C₄H₆N₂Te₂Si (#59) (under an applied pressure of 1 GPa) was studied in evGW@r²SCAN, where its theoretical smallest direct gap equals 5.538 eV.
FeCo4Pd2Pt3 (Pmm2) (at 10 GPa) was studied in PBEsol, where its volume equals 12.4 Å³ per atom.
V₃PtB₄ (#47) was studied in PBEsol, where its volume equals 9.3 Å³ per atom.
ordered SnS₀.₂SeTe₀.₈ (#156) (under biaxial strain of -1% in the (0001) plane) was studied in HSE06+D3(BJ), where its theoretical band gap equals 0.00 eV.
Within r2SCAN, LuCu₆Se₈ (#225) is found to have a density of states within about 0.4 eV of the Fermi level of 0.328 states/eV per atom, a shear modulus (Hill average) of 13.34 GPa, a Young's modulus (Hill average) of 37.21 GPa, an elastic constant C11 of 81.26 GPa, an elastic constant C12 of 47.87 GPa and an elastic constant C44 of 11.47 GPa.
Within r²SCAN+D3(BJ), COS (#160) is found to have a volume of 20.8 Å³ per atom.
TaP (#109) ([001] axis strained uniaxially by +2%) was studied in PET-OMAD-S+D3(BJ) (machine-learned potential), where its volume equals 15.1 Å³ per atom.
LiTaRhTl (#216) was studied in BLYP, where its formation energy equals -0.08 eV per atom.
Within r²SCAN+D3(BJ), PtNO₂F₆ (#65) (uniaxially strained by +1.6% along [010], zero transverse strain) is found to have a density of states within about 0.2 eV of the Fermi level of 0.550 states/eV per atom, a spin polarisation near the Fermi level of -94.41 %, a largest spin moment on one atom of 0.481 μB, an energy relative to the unstrained cell of -0.095 meV/atom and a uniaxial stress, positive in tension of 0.831 GPa.
Ti₃Ag₃Pt₂ (#166) was studied in r2SCAN, where its formation energy equals -0.21 eV per atom.
Within PET-OMat-S (machine-learned potential), Zr12Al5TlN6 (P-62m) is found to have a bulk modulus of 128 GPa.
Ba₂Pd₂TeSeO₁₂ (#5) was studied in PBEsol, where its lowest optical phonon at the zone centre (negative if imaginary) equals 51.78 cm⁻¹, its mean electronic relative permittivity equals 5.011 and its long-wavelength refractive index (mean over directions) equals 2.239.
Ba₂TlPCl₂ (#187) was studied in MACE-MPA-0 (machine-learned potential), where its volume equals 36.1 Å³ per atom.
Within PET-OMAD-S (machine-learned potential), B₂Al₅P₇ (#160) is found to have an elastic constant C44 of 44.67 GPa, a Poisson's ratio (Hill average) of 0.278, a Vickers hardness (empirical estimate) of 7.483 GPa, a longitudinal speed of sound in a polycrystal of 8.055 km/s, a transverse speed of sound in a polycrystal of 4.470 km/s and an elastic Debye temperature of 567.1 K.
Within HSE06, AuCu3-type PuPt₃ (remark: doubtful) is found to have a volume of 17.5 Å³ per atom. Experimentally, it has a volume of 17.32 Å³/atom (diffraction).
TiPdAu₆ (#12) ([100] axis strained uniaxially by +1%) was studied in r2SCAN, where its density of states within about 0.2 eV of the Fermi level equals 0.564 states/eV per atom, its energy relative to the unstrained cell equals 0.438 meV/atom and its uniaxial stress, positive in tension equals 0.760 GPa.
Ca₂ZnO₃ (#164) was studied in LDA+U, where its mean electron effective mass equals 0.38 electron masses.
Within r²SCAN+D3(BJ), C₃HClTe₃ (#14) (under an applied pressure of 4 GPa) is found to have a lattice constant a of 3.951 Å, a lattice constant b of 11.03 Å, a lattice constant c of 14.18 Å, a density of 4.898 g/cm³, a mean distance to the nearest neighbour of 1.673 Å and a shortest distance from H to its first shell of neighbours of 1.081 Å.
Within r2SCAN, CrMoMn₂Rh₁₂ (#139) is found to have a density of 11.21 g/cm³, a mean distance to the nearest neighbour of 2.676 Å, a lattice constant a of 7.624 Å, a lattice constant c of 7.607 Å and a mean distance from the Mo site to its 12 nearest neighbours of 2.685 Å.
Within TASK, Zr₃O (#182) (+1% (0001) biaxial strain, out-of-plane dimension fixed) is found to have a density of states within about 0.2 eV of the Fermi level of 0.554 states/eV per atom.
RbLiPb₂S₃ (#8) was studied in PBEsol, where its hole mass (harmonic mean over directions) equals 2.027 m_e.
Within r2SCAN, BeHg₂Zn₂S₅ (#20) is found to have a formation energy of -0.68 eV per atom.
PtIr₃Ge₂ (#187) was studied in r2SCAN, where its density of states within about 0.2 eV of the Fermi level equals 0.386 states/eV per atom.
Within PBEsol+DMFT, CoFeAs (F-43m) is found to have a largest lasting moment of a d shell in the paramagnet of 1.206 μB, a largest instantaneous moment of a d shell of 2.057 μB and a mass enhancement of the quasiparticles of 2.297.